r²SCAN+D3(BJ) gives InGaTe5 [Cmc2_1] a reciprocal of the direction-averaged inverse hole effective mass of 0.478 m_e and a mixing energy relative to Ga2Te5 and In2Te5 in the Cmc21 structure of 3.155 meV per atom.

rSCAN gives a (11-20) slab of Pb4SnS4Te [R3m] (film thickness 4.2 Å) a calculated E_g of 1.55 eV.

PBEsol gives a (001) slab of Co2C [Pnnm] (film thickness 4.3 Å) an average DOS within approximately ±0.2 eV of the Fermi level of 1.207 states/eV per atom, a spin polarization around the Fermi energy of -48.51 % and a maximum spin magnetic moment on a single atom of 1.063 Bohr magnetons.

HSE12s predicts that a (001) slab of Au5Zn2Al2 [C2/m] (film thickness 10.4 Å) has a WF of 4.47 eV.

HSE06 predicts that a (110) slab of Ti3Se4 [C2/m] (film thickness 10.0 Å) has a calculated E_g of 0.00 eV. As measured, bulk Ti3Se4 (C2/m) has a band gap of 0 eV (metallic, no gap).

GW (G₀W₀@r²SCAN) gives a N-for-O substitution (N_O) (site 2 of 6) in TaNbO5 [C2] (doped with 10% nitrogen) a calculated largest eigenvalue gap in the neighborhood of the Fermi level of 1.681 eV and a calculated HOMO-LUMO energy gap ΔE_HL of 1.139 eV.

PBEsol predicts that a Lu-for-Y substitution (Lu_Y) in AlB2-type YB2 (1 out of 8) has an average DOS within approximately ±0.4 eV of the Fermi level of 0.331 states/eV per atom.

LDA gives a nanosheet of Ge2PtSe2Te2 [C2/m] (1-layer) an electron affinity χ of 4.95 eV.

WC gives the (11-20) surface of Sc2SeS [R3m] (10.9 Å film) a WF of 3.26 eV.

MVS gives TiIrSi [Pnma] an average DOS within approximately ±0.4 eV of the Fermi level of 0.590 states/eV per atom.

HSE06 predicts that a Zr-for-Mg substitution (Zr_Mg) in MgCN2 [R-3m] (1 out of 16) has a calculated largest eigenvalue gap in the neighborhood of the Fermi level of 3.466 eV, a calculated HOMO-LUMO energy gap ΔE_HL of 1.496 eV, a M_tot per cell of 2 Bohr magnetons and a maximum spin magnetic moment on a single atom of 1.127 Bohr magnetons.

PBEsol predicts that CoNi5 [Cmmm] has an aggregate compressional wave velocity V_P of 6.407 km/s, a v_t (polycrystal) of 3.500 km/s and a Θ_D (elastic) of 532.5 K.

PBEsol gives a (11-20) slab of Y2Ni2Te [P-6m2] (film thickness 4.0 Å) a WF of 3.87 eV.

PBEsol+SOC predicts that an Au-for-Zn substitution (Au_Zn) in ZnN6 [C2] (doped with 25% gold) has a M_tot per cell of 0.980 Bohr magnetons, a maximum spin magnetic moment on a single atom of 0.362 Bohr magnetons and a max. abs. orbital moment on a single atom of 0.135 Bohr magnetons.

PBEsol gives Re substituting for Hf in HfGeO4 [I41/a] (1 in 10) a M_tot per cell of 1 Bohr magnetons and a maximum spin magnetic moment on a single atom of 0.598 Bohr magnetons.

MS0 gives a Hf-for-Sn substitution (Hf_Sn) (6-fold site) in Sn3O4 [P2_1/c] (1 out of 12) (remark: doubtful: it includes the strain energy of another functional's geometry) an energy of substitution of -5.48 eV.